Formula & Space group & Case & Method & Remark & Result & experiment \\
\hline
C6H10Cl4N4Pt & P-1 & at 2 GPa & HSE06+D3 & - & lattice constant a 6.851 Å; lattice constant b 6.812 Å; lattice constant c 7.065 Å; density 2.775 g/cm³; mean distance to the nearest neighbour 1.269 Å; shortest distance from Cl to its first shell of neighbours 2.055 Å & C6H10Cl4N4Pt (P-1): a = 7.022 Å (293 K, powder X-ray diffraction, on the paper's own axes) \\
Li$_3$BiO$_4$ (lithium bismuth oxide) & #121 & - & HSE06 hybrid DFT & - & formation energy -1.54 eV/atom & - \\
P2-sodium cobalt oxide & #194 & strained +3% in shear between [1$\bar{1}$00] and [0001] & LMBJ & doubtful & mean electron effective mass 1.95 m_e & - \\
Nb2O5 & C2/m & - & rSCAN & doubtful: a label or description may not fit the structure that was computed & calculated band gap 3.11 eV & Nb2O5 (phase not stated): band gap = 3.4 eV (approximate) \\
BaAuZn2Ge & I4mm & - & HSE06 hybrid DFT & - & density of states within about 0.2 eV of the Fermi level 0.302 states/eV per atom & - \\
MgHf$_2$B$_6$ (magnesium hafnium boride) & #191 & - & GGA-PBEsol & - & volume 9.6 Å³/atom & - \\
Ni-Fe compound Ni$_3$Fe & #47 & - & DFT-LDA & - & density of states within about 0.2 eV of the Fermi level 1.120 states/eV per atom; mean Fermi velocity 2.509 10⁵ m/s; spin polarisation near the Fermi level -51.17 %; largest spin moment on one atom 2.466 μB; energy relative to the Pm-3m structure 24.04 meV/atom & Ni3Fe (Cu3Au type (L1_2), Pm-3m): ordered moment = 2.97 μB (for Fe, 298 K, neutron diffraction and magnetization) \\
ZnAl2GeO6 & R3 & - & r2SCAN meta-GGA & - & volume 9.1 Å³/atom & - \\
La$_4$O$_3$ (lanthanum oxide) & #139 & - & MACE-MPA-0 (machine-learned potential) & - & volume 19.2 Å³/atom & - \\
Ga$_3$AlN$_3$P & #46 & - & MACE-MPA-0+D3(BJ) (machine-learned potential) & - & formation energy -0.54 eV/atom & - \\
PdGeSi & P4/nmm & - & SCAN & - & density of states within about 0.2 eV of the Fermi level 0.316 states/eV per atom & - \\
In$_5$N$_3$As$_2$ & #139 & P = 12 GPa & HSE06 hybrid DFT & - & calculated band gap 0.00 eV & - \\